DFT results

crystal	symmetry	system	method	volume [Å³/atom]	lab value
orthorhombic CaMgRh2O2	Fmmm	-	HSE06	14.3	-
CaO2	C2/c	-	r2SCAN+D3(BJ)-ATM	12.2	-
D022 niobium trialuminide	-	-	PBEsol	15.6	-
monoclinic Ba2Nb2O7	C2/m	+1.5% uniaxial strain along [010]	LDA	19.4	-
C15 ZrNi2	-	-	r2SCAN	13.8	volume 13.78 Å³/atom (diffraction)
tetragonal Cu3Sc3SiSe8	P-4	-	r2SCAN	24.6	-
Cu5Ag	F-43m	-	MACE-MPA-0 (machine-learned potential)	13.4	-
trigonal Cs2YLuS4	P-3m1	-	TM	27.9	-
hexagonal TiCoGe	P-62m	+1.2% biaxial strain in the (0001) plane	PBEsol	13.4	-
tetragonal Nb2TaMo2	I4/mmm	-	PBEsol	16.6	-
CdP2	I4122	-	PET-MAD-S 1.6 (machine-learned potential)	22.6	CdP2 (Pna21): volume 23.07 Å³/atom (diffraction)
Li2SnGeS4	Cm	-	HSE06	21.6	-